Compound, Space group, System, Theory, Remark, Average volume per atom [Å^3/atom], measured
Ba4Co4SiGe3, I4mm, +1% biaxial strain in the (001) plane, PBEsol, -, 25.8, -
KFeSe2, C2/c, -0.75% biaxial strain in the (001) plane, r²SCAN, -, 27.7, -
intermetallic Fe₃Pt₈, "C2/m, monoclinic", -, EAM (force field), -, 13.8, -
HfNb2TiO8, P2/m, -, MACE-MPA-0 (machine-learned potential), -, 12.1, -
PtBa₄TeI₂, "P2/m, monoclinic", -, r²SCAN, -, 42.9, -
C₆H₆BrNO, "P2₁, monoclinic", -, HSE06+D3(BJ), -, 10.7, "volume 11.13 Å³/atom (293 K, diffraction)"
AuNa₂K₃O₂Te, "P-4m2, tetragonal", -, MACE-MPA-0 (machine-learned potential), -, 27.5, -
BaSrPt2Si2, P-6m2, -, r²SCAN, -, 24.4, -
tetragonal perovskite strontium hafnate, -, at 3 GPa, HSE06, -, 13.3, -
C₈H₂₆B₂N₄, "P-1, triclinic", -, r2SCAN+rVV10, -, 7.3, -
Li4UO5, I4/m, +0.75% biaxial strain in the (001) plane, rev-vdW-DF2, -, 10.1, -
MgZnO₂ (magnesium zinc oxide), "I-42d, tetragonal", biaxially strained by -0.75% in the (001) plane, MACE-MPA-0 (machine-learned potential), -, 12.2, -
TaS2, Fmm2, started as Cmm2, HSE06+D3(BJ), -, 18.4, TaS2 (P63/mmc): volume 19.18 Å³/atom (diffraction)
URh2Si2, P4/nmm, -, r²SCAN, doubtful, 16.6, URh2Si2 (I4/mmm): volume 16.10 Å³/atom (diffraction)
intermetallic NbRh₆Ga, "P4/mmm, tetragonal", -, r²SCAN, -, 14.2, -
Sn4GeTe5, I4/mmm, -1.5% uniaxial strain along [001], PBEsol, -, 29.7, -